First-principles data

Q: What does HSEsol give for MnFe2PdNi2 in #99 (remark: doubtful: it relaxed to a cell whose proportions differ from the given one's by over 8%)?
A: The theoretical VBM–CBM gap is 0.00 eV.

Q: What does WC give for YPd2Al in #194 (biaxial ε_∥ = +2%, (0001) plane)?
A: The theoretical VBM–CBM gap is 0.00 eV.

Task: estimate the DFT-r2SCAN result for Ni3Ag2In in #5 (external pressure of 5 GPa).
Answer: theoretical VBM–CBM gap 0.00 eV

Q: What does HISS give for YPd5Al4 in #123 (+1.5% uniaxial deformation along [100])?
A: The theoretical VBM–CBM gap is 0.00 eV.

Experiment gives MnSe (NaCl type, Fm-3m) a band gap of 2.5 eV.
Task: estimate the rev-vdW-DF2 result for MnSe in #164 (remark: not the ground state).
Answer: theoretical VBM–CBM gap 0.00 eV

Task: estimate the DFT (LDA) result for TaRhNi2 in #123.
Answer: theoretical VBM–CBM gap 0.00 eV

Q: What does DFT-HSE06 give for Ni3Sb in #194 (external pressure of 20 GPa)?
A: The theoretical VBM–CBM gap is 0.00 eV.

In experiments on unstrained CuInTe2 (I-42d), the band gap is 0.95 eV.
Q: What does DFT-PBEsol give for CuInTe2 in #31 ((001)-plane biaxial strain: +3%, cell clamped out of plane)?
A: The theoretical VBM–CBM gap is 0.00 eV.

Q: What does revTPSS give for MgCoIrSn in #216 (biaxial ε_∥ = -3%, (110) plane)?
A: The theoretical VBM–CBM gap is 0.00 eV.

As measured, unstrained LaCuGa3 (I4mm) has a band gap of 0 eV (a metal, no gap).
Task: estimate the WC result for LaCuGa3 in #107 (-1% uniaxial deformation along [110]).
Answer: theoretical VBM–CBM gap 0.00 eV

Task: estimate the PBEsol+SOC result for WCo12 in #204.
Answer: theoretical VBM–CBM gap 0.00 eV

Task: estimate the rev-vdW-DF2 result for CuSnZn2O4 in #44.
Answer: theoretical VBM–CBM gap 0.00 eV